First-principles data

Q: What does PET-OMat-S (machine-learned potential) give for GeSnO3 (space group Amm2)?
A: The V/N is 13.9 A^3/atom.

In the lab, Ni2Si (P63/mmc) shows a volume of 10.22 Å³/atom (diffraction).
Q: What does PW91 give for theta-dinickel silicide?
A: The V/N is 11.0 A^3/atom.